Calculated properties

Task: estimate the r2SCAN meta-GGA result for a (100)-oriented surface of In2GaTe3 (space group #12) (12.8 Å film).
Answer: surface energy 0.21 J/m²

Q: What does GGA-PBEsol give for a substitutional tin impurity at the gallium site in CaRh2GaSi (space group #107) (1 in 5)?
A: The substitution energy is 0.35 eV.

Q: What does r2SCAN+SOC give for a neutral Yb vacancy in YbBO3 (space group R-3c) (40-atom cell) (remark: 4f levels left out; 4f moments left out)?
A: The net spin moment of the cell is 2.995 μB, the largest spin moment on one atom is 0.313 μB and the largest orbital moment on one atom, in size is 0.000 μB.

Task: estimate the GGA-PBEsol result for a substitutional silicon impurity at the carbon site (site 1 of 3) in Hf5TiC3N3 (space group #156) (1 in 9).
Answer: density of states within about 0.4 eV of the Fermi level 0.263 states/eV per atom

Task: estimate the PET-OMAD-S (machine-learned potential) result for BaYSe2H (space group P4/mmm).
Answer: volume 25.7 Å³ per atom

Task: estimate the HSE03 result for a (110)-oriented surface of Ta2S3 (space group #11) (5.7 Å film).
Answer: calculated band gap 0.20 eV

Q: What does GGA-PBEsol give for YScAl2 (space group #123)?
A: The bulk modulus is 74 GPa.

Q: What does GGA-PBEsol give for the neutral palladium vacancy (site 3 of 5) in NbMnPd14 (space group #123) (32-atom cell)?
A: The density of states within about 0.4 eV of the Fermi level is 1.058 states/eV per atom, the spin polarisation near the Fermi level is -0.61 %, the net spin moment of the cell is 9.108 μB and the largest spin moment on one atom is 3.888 μB.

Q: What does MACE-MPA-0 (machine-learned potential) give for Sc5SiTe5 (space group #12)?
A: The shear modulus (Hill average) is 35.50 GPa, the Young's modulus (Hill average) is 86.06 GPa, the Poisson's ratio (Hill average) is 0.212, the longitudinal speed of sound in a polycrystal is 4.400 km/s, the transverse speed of sound in a polycrystal is 2.660 km/s and the elastic Debye temperature is 292.5 K.

Q: What does GGA-PBEsol give for a substitutional nitrogen impurity at the carbon site (next to 1 Hf, 2 Nb and 3 Ta) in ordered HfTa1.5Nb1.5C4 (space group #12) (6.25% N)?
A: The density of states within about 0.4 eV of the Fermi level is 0.307 states/eV per atom.

Q: What does DFT-LDA give for a (110)-oriented surface of MgZr3Ti2 (space group #123) (8.5 Å film)?
A: The density of states within about 0.2 eV of the Fermi level is 1.487 states/eV per atom.

Q: What does r2SCAN+SOC give for the neutral carbon vacancy (site 2 of 2) in Zr8Ge2C3N3 (space group #164) (48-atom cell, from the pure elements) (remark: doubtful: it includes the strain energy of another functional's geometry)?
A: The formation energy is 2.62 eV.

Task: estimate the HSE06 hybrid DFT result for YAuGa6 (space group P4/mmm).
Answer: density of states within about 0.4 eV of the Fermi level 0.216 states/eV per atom

Task: estimate the MACE-MPA-0 (machine-learned potential) result for LaIrSb (space group #189).
Answer: formation energy -0.84 eV per atom

Q: What does r2SCAN meta-GGA give for GaAl5N6 (space group #156)?
A: The calculated widest gap near the Fermi level is 4.043 eV and the calculated gap between filled and empty levels is 4.043 eV.

Task: estimate the M06-SX result for Cd substituting for Ga (site 2 of 3) in AgInGa4Te8 (space group C2) (25% Cd).
Answer: calculated widest gap near the Fermi level 0.642 eV and calculated gap between filled and empty levels 0.000 eV

Task: estimate the r2SCAN+SOC result for a (110)-oriented surface of VPt4 (space group #87) (13.0 Å film).
Answer: density of states within about 0.2 eV of the Fermi level 1.119 states/eV per atom

Q: What does HSE06 hybrid DFT give for a (001)-oriented surface of K2OsBr6 (space group #12) (5.9 Å film)?
A: The electron affinity is 4.67 eV.

Q: What does r2SCAN meta-GGA give for a substitutional silver impurity at the gold site in Ni2AuIn (space group #123) (1 in 8)?
A: The substitution energy is 0.52 eV.

Task: estimate the r2SCAN+rVV10 result for a nanosheet of NiS2 (space group #14) (1 layer).
Answer: ionization potential 5.45 eV

Q: What does r2SCAN meta-GGA give for a (110)-oriented surface of Mn2FeAs (space group #216) (4.0 Å film)?
A: The work function is 4.09 eV.

Task: estimate the r2SCAN meta-GGA result for a substitutional calcium impurity at the magnesium site in MgY3O (space group #166) (1 in 7).
Answer: density of states within about 0.4 eV of the Fermi level 0.732 states/eV per atom

Q: What does GGA-PBEsol give for a substitutional manganese impurity at the titanium site (site 1 of 2) in CrTiHfN3 (space group #8) (1 in 6)?
A: The density of states within about 0.4 eV of the Fermi level is 0.396 states/eV per atom, the spin polarisation near the Fermi level is -15.52 %, the net spin moment of the cell is 13.94 μB and the largest spin moment on one atom is 2.614 μB.

Task: estimate the N12 result for ordered Hf0.5Ti2.5NbN4 (space group #139).
Answer: density of states within about 0.4 eV of the Fermi level 0.476 states/eV per atom

Q: What does r2SCAN meta-GGA give for a substitutional silver impurity at the magnesium site in ordered Mg0.5Zn0.5Se (space group #122) (1 in 8) (remark: doubtful)?
A: The net spin moment of the cell is 0.335 μB and the largest spin moment on one atom is 0.057 μB.

Task: estimate the r2SCAN+rVV10 result for a substitutional selenium impurity at the bromine site (site 1 of 3) in ZrIBr2 (space group #38) (1 in 16).
Answer: substitution energy 0.41 eV

Q: What does r2SCAN meta-GGA give for Sr2Nb2O7 (space group Cmc21)?
A: The volume is 13.9 Å³ per atom.
In the lab, Sr2Nb2O7 (Cmc21) shows a volume of 13.58 Å³/atom (diffraction).

Q: What does GGA-PBEsol give for a nanosheet of ZrTiSnS6?
A: The electron affinity is 5.91 eV.

Task: estimate the HSE06 hybrid DFT result for a (10-10) surface slab of CdO (about 13 Å thick, with Te for the outermost O).
Answer: density of states within about 0.2 eV of the Fermi level 0.068 states/eV per atom

Task: estimate the GGA-PBEsol result for a substitutional silver impurity at the palladium site in Sr6PdNi (space group #163) (1 in 4).
Answer: substitution energy 0.90 eV

Q: What does r2SCAN+SOC give for the (100) surface of LaRu2GeSi (space group I4mm) (8.5 Å film)?
A: The calculated band gap is 0.00 eV.

Task: estimate the HSE06 hybrid DFT result for a neutral Cu interstitial in CsMnO6At (space group P312) (27-atom cell).
Answer: calculated widest gap near the Fermi level 1.282 eV, calculated gap between filled and empty levels 0.000 eV, net spin moment of the cell 8 μB and largest spin moment on one atom 2.885 μB